Calculated properties

NiSiS3 in C2/m by rVV10 → cell volume per atom 20.0 Å3/atom
Mg3Zn3SnO8 in C2/m by rigid-ion Morse (force field) → cell volume per atom 10.4 Å3/atom
Ti3Ni2PdGe3 in Amm2 by PBEsol → electronic density of states near the Fermi level (within about 0.4 eV) 0.686 states/eV per atom, VRH shear modulus G 81.81 GPa, Hill-averaged Young's modulus 212.0 GPa, maximum phonon frequency at Γ (simulation cell) 300.0 cm-1, mixing energy relative to TiPdGe and TiNiGe in the P-62m structure 3.762 meV/atom, Poisson's ratio (Voigt–Reuss–Hill average) 0.296
VNb2N3 in No. 8 by revTPSS → electronic density of states near the Fermi level (within about 0.2 eV) 0.147 states/eV per atom
Ag2CdSnS4 in No. 6, +4.5% uniaxial strain along [100], other dimensions held by PBEsol → strain energy Es 13.32 meV/atom, uniaxial stress (+ tensile, − compressive) 3.869 GPa
Mg2ScAg3 in No. 123 by PET-OMAD-S (machine-learned potential) → maximum phonon frequency at Γ (simulation cell) 241.9 cm-1
ScAl5N6 in No. 115, -1.6% biaxial strain in the (110) plane by PBEsol → cell volume per atom 10.9 Å3/atom
Ni2AuGa in P4/mmm, +2.4% biaxial strain in the (001) plane, other dimensions held by WC → electronic density of states near the Fermi level (within about 0.2 eV) 0.466 states/eV per atom, average Fermi velocity 2.198 10⁵ m/s, strain energy Es 16.65 meV/atom, average in-plane stress (tensile positive) 8.380 GPa
ScHf2N in Cmmm by PBEsol → electrical resistivity at 300 K 23.6 μΩ-cm
AlTaO4 in I41md by evGW0@r2SCAN → calculated min. direct gap 4.863 eV
RbGaPH in P63mc, on the lattice of RbAlPH by r2SCAN (remark: without LO-TO splitting) → maximum zone-center phonon frequency (no LO-TO splitting) 1695 cm-1
ZrAuAg in I4mm by r2SCAN → formation energy from the elements -0.36 eV/atom
Fe3Al2Ge in No. 164 by PET-OMat-S (machine-learned potential) → formation energy from the elements -0.27 eV/atom
Si3As4 in No. 227 by HSE06 → electronic density of states near the Fermi level (within about 0.4 eV) 0.340 states/eV per atom
Ca2SnS3 in Immm by rev-vdW-DF2 (remark: doubtful: it includes the strain energy of another functional's geometry) → formation energy from the elements -1.72 eV/atom
RbInO2 in No. 166 by PET-OMAD-S (machine-learned potential) → bulk modulus B 92 GPa
Ta5Mo in No. 65 by PET-OMat-S (machine-learned potential) → bulk modulus B 196 GPa
Hf3S2Se2Te2 in No. 156 by r2SCAN+rVV10 → lowest optical-branch frequency at the BZ center (negative for an imaginary mode) 16.68 cm-1
C16 Al2Cu by rMS-RPBEl → cell volume per atom 14.7 Å3/atom [lab value: volume 14.96 Å³/atom (diffraction)]
BaSiSe3 in C2/m by MGGAC (remark: doubtful) → hole effective mass (harmonic mean over directions) 1.207 m₀
MgHgZnTe3 in Pmm2 by r2SCAN → hole effective mass (harmonic mean over directions) 0.268 m₀
Ba3Au2Zn2As4 in No. 164 by AM05 (remark: doubtful: it includes the strain energy of another functional's geometry) → formation energy from the elements -0.77 eV/atom
HfSeH2 in No. 166, -2% biaxial strain in the (0001) plane by HSE06+D3 → calculated band-gap energy 1.08 eV
BaPbMo2O6 in No. 225 by PET-OMat-S (machine-learned potential) → θD from elastic constants 353.9 K